Calculated properties

bcc Fe (Im-3m), (001) surface, 5.7 Å film | DFT-LDA | density of states within about 0.2 eV of the Fermi level: 1.673 states/eV per atom | spin polarisation near the Fermi level: -60.58 % | largest spin moment on one atom: 2.839 μB
ordered Sn₀.₅Si₀.₅O₂ (P-42₁m, tetragonal), (100) face, 8.9 Å thick | HSE06@PBE | ionization potential: 9.0 eV
HfO₄Si (P2₁/c, monoclinic) | GGA-PBE | volume: 10 Å³ per atom [measured: HfO4Si (I41/amd): volume = 10.73 Å³/atom (diffraction)]
Ag (R-3m, rhombohedral), (0001) face, 14.6 Å thick | GGA-PBEsol | work function: 4.5 eV [measured: Ag (phase not stated): work function = 4.64 eV (one particular crystal face)]
NiCu (C2/m), (001) surface, 16.8 Å film | MACE-MPA-0 (machine-learned potential) | surface energy: 1.8 J/m²
ordered chalcopyrite P₂SnZn | GGA-PBEsol | volume: 22 Å³ per atom
AsBaPPd₂ (Cm, monoclinic) | GGA-PBEsol | lattice constant a: 6.033 Å | lattice constant b: 6.051 Å | lattice constant c: 5.685 Å | density: 7.298 g/cm³ | mean distance to the nearest neighbour: 2.627 Å | mean distance from As to its 5 nearest neighbours: 2.573 Å
Al4AsP3 (P-43m) | r²SCAN | mean electron mass: 0.30 electron masses
As₂Ga₂InSb (P3m1, trigonal), (11-20) face, 4.3 Å thick | HSE06+D3(BJ) | calculated band gap: 2.1 eV
CoFeNi (I4mm, tetragonal), (100) face, 6.1 Å thick | EAM (force field) | surface energy: 2.0 J/m²
As₄Ga₂In₃P (Cm, monoclinic), neutral As vacancy defect (next to 3 Ga and 1 In), supercell size: 30 atoms, reference: pure elements | PBE+D3 (remark: doubtful: it includes the strain energy of another functional's geometry) | defect formation energy: 2.7 eV
Al₄GeO₈ (C2/m, monoclinic), (001) face, 15.2 Å thick | r²SCAN | surface energy: 1.7 J/m²
β-N₄Si₃, (0001) face, 7.3 Å thick | HSE06@PBE | calculated band gap: 3.3 eV [measured: bulk N4Si3 (γ, spinel, Fd-3m): band gap = 5.05 eV]
antifluorite Li₂Se, (111) face, 13.7 Å thick | GGA-PBEsol | mean distance to the nearest neighbour: 2.552 Å | distance between the film's outermost nuclei: 11.69 Å | shortest distance between two atoms: 2.518 Å
NbH (I4/mmm), Sb substituting for Nb, 1 in 16 | r²SCAN | substitution energy: 1.5 eV
Al₃Rh (P4/mmm, tetragonal), (110) face, 6.1 Å thick | DFT-LDA | work function: 4.7 eV
half-Heusler PtSbY, Pb substituting for Sb, site fraction 1/8 | GGA-PBE | substitution energy: 1.0 eV
Mo₃S₆Se₂Ta (P3m1, trigonal), neutral Se antisite on the S site (site 1 of 6), 36-atom host supercell | GFN1-xTB (tight binding) (remark: doubtful: it relaxed to a cell whose proportions differ from the given one's by over 8%) | density of states within about 0.4 eV of the Fermi level: 0.218 states/eV per atom
Fe₅Ti₃ (Im-3m, cubic), Co substituting for Ti, x_Co = 16.7% | GGA-PBEsol | mean distance from the doped site to its 8 nearest neighbours: 2.464 Å | change in volume per atom: -0.414 %
AsCrS₄, sheet | HSE (remark: not the ground state) | ionization potential: 6.8 eV
Sb₂Se₂SnTe₂ (R3m, rhombohedral), sheet, layer count 2 | rVV10 | cleavage energy: 0.5 J/m²
CuO₃Si (Cm, monoclinic) | GGA-PBEsol | density of states within about 0.4 eV of the Fermi level: 0.427 states/eV per atom | spin polarisation near the Fermi level: -43.43 % | largest spin moment on one atom: 0.470 μB
ordered Hf₀.₅Zr₀.₅N (P4/mmm, tetragonal), O substituting for N (next to 2 Hf and 4 Zr), +1% (001) epitaxial strain, dopant fraction 1/16 | GGA-PBEsol | substitution energy: -1.3 eV
rutile-type Br₂Ca, (001) face, 6.6 Å thick | HSE | ionization potential: 6.9 eV
Fe₆SSe₅ (Pm, monoclinic) | rev-vdW-DF2 | mean spacing of the layers: 5.396 Å
GeO₄Zr (Cmmm, orthorhombic), (010) face, 13.4 Å thick | GGA-PBEsol | mean distance to the nearest neighbour: 1.932 Å | distance between the film's outermost nuclei: 12.75 Å | shortest distance between two atoms: 1.851 Å
InCu2Sb (P-6m2), (11-20) surface, 10.5 Å film | PET-OMat-S (machine-learned potential) | surface energy: 0.8 J/m²
Si3C2Ge (Imm2), (100) surface, 8.1 Å film | r²SCAN | calculated band gap: 0.4 eV
Sb₃ScSe₂Te₄, sheet | GGA-PBE (remark: doubtful) | ionization potential: 4.8 eV
NV (P6₃/mmc, hexagonal), (10-10) face, 7.1 Å thick | r²SCAN | work function: 4.3 eV [measured: NV (Fm-3m): work function = 3.56 eV]
ordered Ga₀.₇₅Al₀.₂₅N (Cm, monoclinic), (010) face, 8.0 Å thick | HSE06@PBE | calculated band gap: 3.1 eV [measured: Ga0.75Al0.25N (alloy, P63mc): band gap = 3.95 eV (film, 106 nm, 300 K, spectroscopic ellipsometry)]
ThCr2Si2-type As₂BaRh₂, (101) face, 7.7 Å thick | GGA-PBEsol | work function: 3.8 eV